Benchmark for cubic perovskite SrTiO3

Static dielectric constant
- calculated, LDA+U: 117.1
- calculated, LDA: 602.8
- expt.: 300 (perovskite, 298 K)

C12
- calculated, LDA: 110.9 GPa
- calculated, PBE: 97.95 GPa
- calculated, AM05: 102 GPa
- calculated, PBE0: 113 GPa
- calculated, MS2: 106 GPa
- calculated, PBE+U: 91.57 GPa
- calculated, HSE06: 111.2 GPa
- calculated, MACE-MPA-0+D3(BJ) (machine-learned potential): 103.6 GPa
- calculated, RPBE: 85.02 GPa
- calculated, revPBE: 93.9 GPa
- calculated, WC: 103.8 GPa
- calculated, r2SCAN: 107.8 GPa
- calculated, r2SCAN+D3: 109 GPa
- calculated, PBEsol: 103.7 GPa
- expt.: 104 GPa (cubic perovskite, resonant ultrasound spectroscopy)
- expt.: 102 GPa (single crystal)
- expt.: 103 GPa (cubic, single crystal, 298 K, adiabatic)

Shear modulus
- calculated, BLYP: 103 GPa
- calculated, PBE0: 125 GPa
- calculated, HSE06: 124.6 GPa
- calculated, PET-MAD-S 1.6+D3(BJ) (machine-learned potential): 118 GPa
- calculated, SevenNet-l3i5 (machine-learned potential): 99.72 GPa
- calculated, MACE-MPA-0 (machine-learned potential): 108.2 GPa
- calculated, optB86b-vdW: 117 GPa
- calculated, vdW-DF2: 103 GPa
- calculated, AM05+U: 114.5 GPa
- calculated, r2SCAN: 122 GPa
- calculated, B3LYP: 117 GPa
- calculated, PBEsol: 117.5 GPa
- calculated, PBE: 108.8 GPa
- calculated, LDA: 125.5 GPa
- expt.: 115 GPa
- expt.: 117 GPa (perovskite, isotropic aggregate)

Poisson's ratio
- calculated, PBE: 0.236
- calculated, rVV10: 0.238
- calculated, r2SCAN0: 0.234
- calculated, LAK: 0.235
- calculated, PET-OMat-S (machine-learned potential): 0.237
- calculated, WC: 0.239
- calculated, PW91: 0.237
- calculated, r2SCAN: 0.234
- calculated, PBEsol: 0.238
- calculated, LDA: 0.242
- calculated, PBE0: 0.235
- calculated, HSE06: 0.234
- calculated, vdW-DF2: 0.235
- calculated, PBEsol+U: 0.235
- expt.: 0.226 (perovskite, 298 K, Hill average of single-crystal elastic constants, ultrasonic pulse)

Longitudinal speed of sound
- calculated, HSE06: 8.352 km/s
- calculated, rigid-ion Morse (force field): 7.676 km/s
- calculated, RPBE: 7.708 km/s
- calculated, PET-MAD-S 1.6 (machine-learned potential): 8.017 km/s
- calculated, PBEsol: 8.145 km/s
- calculated, PBE: 7.95 km/s
- calculated, PET-OMAD-S (machine-learned potential): 7.907 km/s
- calculated, PET-OMat-S (machine-learned potential): 7.925 km/s
- calculated, PET-MAD-S 1.6+D3(BJ) (machine-learned potential): 8.089 km/s
- calculated, SevenNet-0 (machine-learned potential): 7.756 km/s
- calculated, SevenNet-l3i5 (machine-learned potential): 7.751 km/s
- calculated, LDA: 8.336 km/s
- calculated, AM05: 8.226 km/s
- calculated, r2SCAN: 8.307 km/s
- expt.: 8.029 km/s (perovskite, 298 K, Hill average of single-crystal elastic constants, ultrasonic pulse)
- expt.: 8.03 km/s (perovskite structure, polycrystal)

Electron mass
- calculated, LDA: 0.52 m_e
- calculated, PBE: 0.577 m_e
- calculated, PBEsol: 0.54 m_e
- calculated, AM05: 0.54 m_e
- calculated, OFR2: 0.571 m_e
- calculated, r2SCAN: 0.604 m_e
- calculated, r2SCAN+rVV10: 0.594 m_e
- calculated, revTPSS: 0.559 m_e
- calculated, PBEsol+U: 0.599 m_e
- calculated, r2SCAN, without spin-orbit coupling, over all directions: 0.69 m_e
- calculated, TPSS: 0.565 m_e
- calculated, HSE06: 0.566 m_e
- calculated, LDA (VWN): 0.533 m_e
- calculated, mBJ: 0.752 m_e
- expt.: 1.3 m_e (density-of-states, degenerate n-type, Schottky barrier tunnelling)
- expt.: 1.5 mₑ (a cyclotron mass, at a low temperature, by quantum oscillations, on electron-doped single crystals)
- expt.: 1.8 mₑ (roughly, a density-of-states mass, at light doping, below 9 K, from the electronic specific heat, on Nb-doped single crystals)

Formation energy
- calculated, B3LYP: -3.432 eV/atom
- calculated, PET-OMATPES (a learned potential that was trained on r2SCAN), at its own relaxed structure and not DFT's: -3.43 eV/atom
- calculated, r2SCAN+D4: -3.506 eV/atom
- calculated, PBE0: -3.3 eV/atom
- calculated, vdW-DF-cx: -3.34 eV/atom
- calculated, vdW-DF3-opt2: -3.412 eV/atom
- calculated, LAK: -3.454 eV/atom
- calculated, PBEsol: -3.261 eV/atom
- calculated, optB86b-vdW: -3.392 eV/atom
- calculated, LDA: -3.601 eV/atom
- calculated, r2SCAN+D3: -3.503 eV/atom
- calculated, optB88-vdW: -3.636 eV/atom
- calculated, HSE06: -3.275 eV/atom
- calculated, r2SCAN: -3.453 eV/atom
- expt.: -398.9 kcal/mol, or -3.46 eV/atom (formation enthalpy)
- expt.: -1684 kJ/mol, or -3.491 eV/atom (formation enthalpy, cubic)

Direct gap
- calculated, GW (G0W0 from r2SCAN): 3.85 eV
- calculated, PBE+U: 2.60 eV
- calculated, GW (G0W0 from PBEsol): 3.70 eV
- calculated, GW (G0W0 from PBE): 3.68 eV
- calculated, PBE: 2.20 eV
- calculated, GLLB-SC: 4.24 eV
- calculated, GW (G0W0 from LDA): 3.76 eV
- calculated, r2SCAN: 2.63 eV
- calculated, RPBE: 2.22 eV
- calculated, HSE06: 3.71 eV
- calculated, r2SCAN+D3(BJ): 2.64 eV
- calculated, PBE0: 4.41 eV
- calculated, LDA: 2.14 eV
- calculated, DD-r2SCANH: 4.17 eV
- expt.: 3.75 eV (smallest direct gap, cubic perovskite)
- expt.: 3.77 eV (smallest direct gap, cubic perovskite, single crystal, 300 K, spectroscopic ellipsometry)
- expt.: 3.74 eV (smallest direct gap, photoelectrolysis quantum efficiency)

C11
- calculated, PBEsol: 349.8 GPa
- calculated, HSE06: 356 GPa
- calculated, BEEF-vdW: 301 GPa
- calculated, r2SCAN+rVV10: 363.7 GPa
- calculated, LDA: 382.1 GPa
- calculated, PBE: 313 GPa
- calculated, PET-OMat-S (machine-learned potential): 311.6 GPa
- calculated, rev-vdW-DF2: 337 GPa
- calculated, SCAN: 360 GPa
- calculated, vdW-DF3-opt2: 342 GPa
- calculated, PBE0: 358 GPa
- calculated, revPBE: 292 GPa
- calculated, LAK: 333.7 GPa
- calculated, r2SCAN: 352.3 GPa
- expt.: 316 GPa (cubic, single crystal, 298 K, adiabatic)

C44
- calculated, PET-OMat-S+D3(BJ) (machine-learned potential): 110.7 GPa
- calculated, optB88-vdW: 113.7 GPa
- calculated, rev-vdW-DF2: 115 GPa
- calculated, PBE: 109.5 GPa
- calculated, PBE+D3: 113 GPa
- calculated, HSE06: 126 GPa
- calculated, PET-OMAD-S+D3(BJ) (machine-learned potential): 114.4 GPa
- calculated, r2SCAN: 122 GPa
- calculated, PBE0: 127 GPa
- calculated, r2SCAN+rVV10: 123.8 GPa
- calculated, LDA+U: 118.5 GPa
- calculated, LDA: 118.4 GPa
- calculated, PBEsol: 114 GPa
- calculated, vdW-DF2: 107 GPa
- expt.: 123 GPa (cubic, single crystal)
- expt.: 124 GPa (single crystal)